DFT results

We ran HSE12 on cubic MnIr2Ga (Fm-3m) (remark: without LO-TO splitting) and found that its highest Γ-point phonon frequency is 267 cm^-1. We ran optB88-vdW on CuAu-I-type MnPd (remark: not the ground state; without LO-TO splitting) and found that its highest Γ-point phonon frequency is 202 cm^-1. When orthorhombic ordered CuIn0.5Ga0.5SeS (Fmm2) (uniaxial strain ε = -1.5% along [010]) is calculated with SevenNet-0 (machine-learned potential) (remark: without LO-TO splitting), the highest Γ-point phonon frequency is 282 cm^-1. When tetragonal calcium metatantalate (P4/mmm) (constrained to the SrTa2O6 lattice) is calculated with GAM (remark: without LO-TO splitting), the highest Γ-point phonon frequency is 821 cm^-1. When rhombohedral MgAl2Se4 (R-3m) is calculated with PET-OMat-S+D3(BJ) (machine-learned potential) (remark: without LO-TO splitting), the highest Γ-point phonon frequency is 462 cm^-1. We ran PBEsol on tetragonal Ta2Tl (I4/mmm) (remark: without LO-TO splitting) and found that its highest Γ-point phonon frequency is 155 cm^-1. In experiments on BaO (Fm-3m), the highest zone-centre phonon is 146 cm⁻¹ (infrared TO mode). We ran r²SCAN on hexagonal barium oxide (P63/mmc) (remark: without LO-TO splitting) and found that its highest Γ-point phonon frequency is 253 cm^-1. We ran r²SCAN+D3(BJ) on montroydite (HgO) (Pnma) (remark: without LO-TO splitting) and found that its highest Γ-point phonon frequency is 592 cm^-1. When cubic Mg6TiO8 (Fm-3m) (uniaxial strain ε = -0.75% along [001]) is calculated with r²SCAN (remark: without LO-TO splitting), the highest Γ-point phonon frequency is 673 cm^-1. When trigonal VWS2Te2 (P3m1) is calculated with rVV10 (remark: without LO-TO splitting), the highest Γ-point phonon frequency is 370 cm^-1. We ran r²SCAN on tetragonal Ti2Co (I4/mmm) (remark: without LO-TO splitting) and found that its highest Γ-point phonon frequency is 342 cm^-1. When trigonal Sc3As2S (P-3m1) (+2.4% biaxial strain parallel to (0001)) is calculated with HSE06 (remark: without LO-TO splitting), the highest Γ-point phonon frequency is 280 cm^-1. In the lab, MgTe (phase not stated) shows a zone-centre TO phonon of 235 cm⁻¹ (300 K, Raman spectroscopy). We ran r²SCAN on cubic magnesium telluride (F-43m) (remark: without LO-TO splitting) and found that its highest Γ-point phonon frequency is 238 cm^-1. When TaIr2Ni (P4/mmm) is calculated with r²SCAN (remark: without LO-TO splitting), the highest Γ-point phonon frequency is 219 cm^-1. We ran PBEsol on monoclinic Cu2ZnGeS3Te (Cm) (strained +3% in shear between [001] and [010]) (remark: without LO-TO splitting) and found that its highest Γ-point phonon frequency is 348 cm^-1. When Tl2GeClBr3 (Immm) is calculated with rev-vdW-DF2 (remark: without LO-TO splitting), the highest Γ-point phonon frequency is 122 cm^-1. When hexagonal Hf4AuZnN2 (P-6m2) is calculated with PET-MAD-S 1.6 (machine-learned potential) (remark: without LO-TO splitting), the highest Γ-point phonon frequency is 514 cm^-1. We ran PBEsol on orthorhombic ScHfZr2 (Cmmm) (remark: without LO-TO splitting) and found that its highest Γ-point phonon frequency is 173 cm^-1. We ran EAM (force field) on tetragonal Ta5Pd2 (I4/mmm) (remark: without LO-TO splitting) and found that its highest Γ-point phonon frequency is 158 cm^-1. We ran HSE06 on orthorhombic VGa (Cmcm) (-1.5% biaxial strain parallel to (001)) (remark: without LO-TO splitting) and found that its highest Γ-point phonon frequency is 341 cm^-1. When trigonal SnSi5 (P3m1) is calculated with MACE-MPA-0 (machine-learned potential) (remark: without LO-TO splitting), the highest Γ-point phonon frequency is 418 cm^-1. When unstrained Cs2NaInCl6 (Fm-3m) is measured, the highest zone-centre phonon is 292 cm⁻¹ (powder, Raman spectroscopy). We ran r²SCAN on elpasolite cesium sodium indium chloride (constrained to the Cs2AgInCl6 lattice) (remark: without LO-TO splitting) and found that its highest Γ-point phonon frequency is 293 cm^-1. When hexagonal magnesium diboride ([11-20] axis strained by +3%, remaining dimensions unchanged) is calculated with PET-OMAD-S (machine-learned potential) (remark: without LO-TO splitting), the highest Γ-point phonon frequency is 717 cm^-1. When Pb2SnSTe2 (P3m1) is calculated with LDA (remark: without LO-TO splitting), the highest Γ-point phonon frequency is 180 cm^-1.